Computed values

Crystal  Symmetry  Case  Theory  Remark  Result  measured
CoGe  Pm3̄m  -  rev-vdW-DF2  -  calculated VBM–CBM gap 0.00 eV  CoGe (P213): band gap 0 eV (metallic, no gap)
Cd₃S₂Se  P3m1  -  DFT-PBEsol  -  mean atomic volume 25.9 Å^3/atom  -
PrYO₂F₂  R3m  -  DFT-PBEsol  -  mean atomic volume 13.7 Å^3/atom  -
Fe₂SiP  Pmc2₁  NSP calculation  DFT-PBEsol  doubtful: it includes the strain energy of another functional's geometry  energy relative to the ferromagnetically initialized state -8.19 meV per Fe atom  -
MnTe  P6₃/mmc  under uniaxial strain of -2% in the [112̄0] direction  DFT (LDA)  not the ground state  net spin moment 1.68 μ_B/atom  -
TiRuO₃  R3c  -  PBE+U  -  calculated VBM–CBM gap 0.59 eV  -
Cd₂Zn₃S₅  R3m  ε_biax = -2% in the (112̄0) plane  DFT-PBEsol  -  effective mass of electrons 0.15 m0  -
AlTaO₄  Cmc2₁  ε_biax = -1.5% in the (001) plane  DFT-PBEsol  doubtful  directionally averaged hole effective mass (harmonic mean) 1.336 m0  -
AgCuGa  R3m  -  DFT-PBE  -  mean atomic volume 15.6 Å^3/atom  -
CrMoO₆  P4mm  -  DFT-PBE  doubtful  mean atomic volume 15.1 Å^3/atom  -
In₄As₃Sb  Pc  -  DFT-PBEsol  -  ρ 5.615 g/cm3; mean nearest-neighbour distance 2.655 Å; lattice parameter a 7.586 Å; unit cell dimension b 8.786 Å; unit-cell parameter c 7.575 Å; β (conventional cell) 109.3 deg  -
ZrHf₃N₄  R3̄m  -  SevenNet-l3i5 (machine-learned potential)  -  mean atomic volume 11.8 Å^3/atom  -
FeTaN2  P-6m2  -  DFT-PBE  -  calculated VBM–CBM gap 0.00 eV  -
Ba2ZrTe4  I4/mmm  -2.4% biaxial strain in the (001) plane  DFT-PBEsol  -  mean atomic volume 36.2 Å^3/atom  -
Sn₄S₂SeTe  C2/m  ε_biax = +0.5% in the (100) plane  DFT-PBE  -  calculated VBM–CBM gap 0.00 eV  -
Ta3Ga2  P4/mbm  -2% biaxial strain in the (110) plane  DFT-PBE  -  mean atomic volume 16.3 Å^3/atom  -